Computed values

crystal, space group, theory, room-temperature resistivity [μΩ cm], lab value
Y2ZnAl3, P63/mmc, PBEsol, 35.1, -
PtNiSi, P4/nmm, PBEsol, 10.1, "PtNiSi (P-62m): resistivity = 273 μΩ cm (polycrystal, 300 K, four-probe)"